* TiSe₂ in R3̄m, no. 166: rVV10 calculated band gap 0.0 eV [experimental value: TiSe2 (1T, normal (undistorted) phase, P-3m1): band gap = 0.08 eV (single crystal, ARPES)]
* La₃AgN₃ in P4/mmm, no. 123: DFT-LDA calculated band gap 0.0 eV
* RbHS in P2₁/m, no. 11: DFT-LDA calculated band gap 3.0 eV
* GaB₃PAs₃ in Cm, no. 8: HSE06 hybrid DFT calculated band gap 0.9 eV
* BiO₂ in C2/c, no. 15, -1.6% uniaxial strain along [100]: r2SCAN meta-GGA calculated band gap 1.7 eV [experimental value: unstrained BiO2 (C2/c): optical gap = 2.0 eV (at an unstated temperature)]
* NiSnF₆ in R3̄, no. 148, -2% uniaxial strain along [0001]: PBEsol+DMFT calculated band gap 6.0 eV
* ScInGa₂N₄ in R3̄m, no. 166: sX-LDA calculated band gap 2.3 eV
* Sr₂NCl in R3̄m, no. 166, on the lattice of Ba2NCl: DD-RSH-CAM calculated band gap 3.0 eV
* TiTaV₂Ge₂ in P4mm, no. 99: DFT (PBEsol) calculated band gap 0.0 eV
* MgHfN₂ in I4₁/amd, no. 141, +3.6% uniaxial strain along [100]: HSE06 hybrid DFT calculated band gap 1.7 eV
* SrBiBS4 in C2/m, -1.2% biaxial strain in the (100) plane: DD-r²SCANH calculated band gap 2.9 eV
* cubic ZnO₂, +1% biaxial strain in the (001) plane: RS-DDH calculated band gap 5.4 eV [experimental value: ZnO2 (Pa-3): band gap = 4.6 eV (nanostructure, optical absorption)]